DFT results

Cu4Mg2SiGeS8 (Amm2); MS1 (remark: doubtful: it includes the strain energy of another functional's geometry); formation energy per atom: -0.67 eV per atom
Al2Cu (I4_1/amd); SG4; density of states N(E) averaged over approximately EF ± 0.2 eV: 0.331 states/eV per atom
C4LuMn4Sc (F222), +2.4% biaxial strain in the (001) plane; HSE06 hybrid DFT; density of states N(E) averaged over approximately EF ± 0.2 eV: 0.309 states/eV per atom; E_strained − E_unstrained: 14.68 meV per atom; direction-averaged in-plane stress σip (positive for tension): 9.118 GPa
B4CrTi (P6/mmm); RPA@PBEsol (remark: doubtful: it includes the strain energy of another functional's geometry); formation energy per atom: -0.68 eV per atom
Mg2PN3 (Cmc21), -2.4% biaxial strain in the (100) plane; MACE-MPA-0 (machine-learned potential); E_strained − E_unstrained: 10.60 meV per atom; direction-averaged in-plane stress σip (positive for tension): -6.424 GPa
C2H3AgClN (P2_1/m); r2SCAN+D3(BJ); median energy of optical transitions: 8.762 eV
Ag6Pd (R-3m), at 10 GPa; r2SCAN meta-GGA; mean atomic volume: 15.8 Å³/atom
Co6Ge4Pt (P3m1); DFT (PBEsol); density of states N(E) averaged over approximately EF ± 0.4 eV: 1.078 states/eV per atom; spin polarization near EF: -35.97 %; maximum site-projected spin moment: 1.366 μB
CoRu2Sn (F-43m); r2SCAN meta-GGA; magnetic moment: 1.16 μB/atom
orthorhombic GeS (Pnma); MS2; harmonic average of the effective mass of holes over crystal directions: 1.060 mₑ; vs measured: hole mass = 1.59 m_e (orthorhombic layered, along b, 77 K, ARPES)
Cs3AuGe4 (Pmmn), -1.2% biaxial strain in the (001) plane; MACE-MPA-0+D3(BJ) (machine-learned potential); mean atomic volume: 35.3 Å³/atom; vs measured: unstrained Cs3AuGe4 (Pmmn): volume = 35.69 Å³/atom (diffraction)
Al3Ru4Ti (Cmmm); MACE-MPA-0 (machine-learned potential); formation energy per atom: -0.71 eV per atom